Compound & Space group & Case & Functional & Remark & Result & experiment \\
\hline
ZrMoCu6 intermetallic & Pmm2 & - & PBE & - & density of states within about 0.2 eV of the Fermi level 0.427 states/eV per atom & - \\
PdCd intermetallic & P-6m2 & - & PBEsol+SOC & - & density of states within about 0.2 eV of the Fermi level 0.420 states/eV per atom; mean Fermi velocity 7.679 10⁵ m/s & - \\
Au4InSn intermetallic & C2 & - & r²SCAN+rVV10 & - & density of states within about 0.2 eV of the Fermi level 0.286 states/eV per atom & - \\
tantalum vanadium nitride TaVN2 & P-6m2 & - & PBEsol & doubtful & density of states within about 0.2 eV of the Fermi level 0.090 states/eV per atom & - \\
strontium zinc germanide SrZn2Ge2 & I4/mmm & - & PBE & - & density of states within about 0.2 eV of the Fermi level 0.244 states/eV per atom & - \\
Si4GeC3 & P-43m & +1% [111] uniaxial strain & LAK & doubtful & density of states within about 0.2 eV of the Fermi level 0.082 states/eV per atom & - \\
PtCuAl2 intermetallic & P-3m1 & - & r2SCAN & - & density of states within about 0.2 eV of the Fermi level 0.383 states/eV per atom; mean Fermi velocity 8.995 10⁵ m/s & - \\
α-Ta2C & P-3m1 & - & PBEsol & doubtful: the k-mesh, or the interpolation on it, may be too coarse & density of states within about 0.2 eV of the Fermi level 0.234 states/eV per atom; mean Fermi velocity 4.018 10⁵ m/s & - \\
PtAu intermetallic & P-6m2 & +0.75% isotropic strain within the (0001) plane & revPBE & doubtful & density of states within about 0.2 eV of the Fermi level 0.556 states/eV per atom & - \\
Cu6PtGa intermetallic & P4/mmm & - & PBEsol & - & density of states within about 0.2 eV of the Fermi level 0.359 states/eV per atom & - \\
SnSb (tin antimonide) & P6/mmm & - & SCAN & - & density of states within about 0.2 eV of the Fermi level 0.482 states/eV per atom; mean Fermi velocity 14.29 10⁵ m/s & - \\
lithium niobium oxide Li4NbO4 & I4/m & - & MS2 & - & density of states within about 0.2 eV of the Fermi level 0.030 states/eV per atom & - \\
Zr2Ti3N5 & C2/m & +1.5% biaxial strain in the (001) plane & LDA & - & density of states within about 0.2 eV of the Fermi level 0.398 states/eV per atom; energy relative to the unstrained cell 8.394 meV/atom; mean in-plane stress, positive in tension 8.578 GPa & - \\
Ta (tantalum metal) & Im-3m & pressure: 10 GPa & r²SCAN+rVV10 & - & density of states within about 0.2 eV of the Fermi level 1.189 states/eV per atom; mean Fermi velocity 6.577 10⁵ m/s; Drude plasma energy (mean over directions) 9.378 eV; resistivity times mean free path, ρλ (mean over directions) 4.105 10⁻¹⁶ Ω m² & Ta (Im-3m) at ambient pressure: plasma energy 7.2 eV (295 K, Drude fit) \\
AgAu2Sn intermetallic & F-43m & - & revTPSS & - & density of states within about 0.2 eV of the Fermi level 0.261 states/eV per atom; mean Fermi velocity 9.673 10⁵ m/s & - \\
NbO2 (niobium dioxide) & - & two-dimensional crystal, uniaxially strained by -0.8% along a shortest lattice vector & rev-vdW-DF2 & doubtful: the cells may differ in a second way, such as a distortion that only some of them made, so their differences needn't come from the stated change & density of states within about 0.2 eV of the Fermi level 0.531 states/eV per atom; energy relative to the unstrained cell -3.164 meV/atom; uniaxial stress, positive in tension -0.029 N/m & - \\